We ran rSCAN on NbTa2Mo (space group Fm-3m) and found that its formation energy is -0.08 eV/atom.
When tetradymite (Te2Bi2S) (space group #166) is calculated with DFT-LDA, the volume is 30.1 Å³/atom. As measured, it has a volume of 32.29 Å³/atom (diffraction).